Simulation summary

ordered GaP0.5As0.5 (P-4m2, No. 115), -0.5% biaxial strain in the (100) plane by GFN1-xTB (tight binding) → volume 23.1 Å^3/atom
MgZn2Te3 (Imm2) by MACE-MPA-0 (machine-learned potential) → volume 31.4 Å^3/atom
CrTi6C4Nb (P-6m2, No. 187) by PBE → calculated density 5.246 g/cm3, average nearest-neighbor distance 2.238 Å, lattice constant a 3.035 Å, unit-cell parameter c 19.05 Å, avg. NN distance at the Nb site (6 neighbors) 3.035 Å
SbAs (P2_1/m, No. 11) by PBE (remark: doubtful: it includes the strain energy of another functional's geometry) → ΔE vs. R3m order 61.91 meV per atom
Cr2O3 (R-3c, No. 167) by PET-OMat-S (machine-learned potential) → volume 10.3 Å^3/atom; vs observed: volume 9.64 Å³/atom (diffraction)
Pb2HfTiO6 (I4/m) by PBE (remark: doubtful) → harmonic mean of the directional hole effective masses 0.720 m0
ordered ZnS0.5Se0.5 (P-4m2, No. 115), +1.5% biaxial strain in the (001) plane by PBEsol → conduction-band effective mass 0.11 m0
VPtTe4 (P2/m), -1% biaxial strain in the (001) plane by PBE+D3(BJ) → lattice constant a 5.590 Å, lattice parameter b 3.796 Å, unit-cell parameter c 6.925 Å, calculated density 8.550 g/cm3, average nearest-neighbor distance 2.690 Å, min. Te–1NN distance 2.676 Å
WHfO5 (I4mm, No. 107) by HSE06@PBE → theoretical lowest direct bandgap 3.279 eV
cubic ScN by PBEsol → lattice constant a 4.465 Å, calculated density 4.401 g/cm3, average nearest-neighbor distance 2.232 Å; vs observed: a = 4.44 Å (diffraction), density 4.21 g/cm³ (cubic, theoretical density)
Hf3Si4N7 (Immm, No. 71) by PET-MAD-S 1.6 (machine-learned potential) → E_form -0.61 eV per atom
FeNi (P4mm, No. 99), started as P4mm by optB88-vdW (remark: doubtful: it includes the strain energy of another functional's geometry) → E_form -0.02 eV per atom
Ir2RuWO8 (Cmmm, No. 65) by r2SCAN (remark: doubtful: it includes the strain energy of another functional's geometry) → E_form -1.34 eV per atom
ZnGaInO4 (R3m, No. 160), -1.2% biaxial strain in the (0001) plane by PBEsol → frequency of the lowest Γ-point optical mode (negative values denote imaginary frequencies) 83.32 cm^-1
NbTiSr2O6 (P4/mmm, No. 123) by MACE-MPA-0 (machine-learned potential) → G_VRH 90.18 GPa, Young's modulus E in the Hill approximation 230.5 GPa, c11 331.0 GPa, c12 92.75 GPa, c13 97.52 GPa, c33 318.7 GPa
LuGaN2 (P4/mmm) by PET-MAD-S 1.6 (machine-learned potential) → E_form -1.04 eV per atom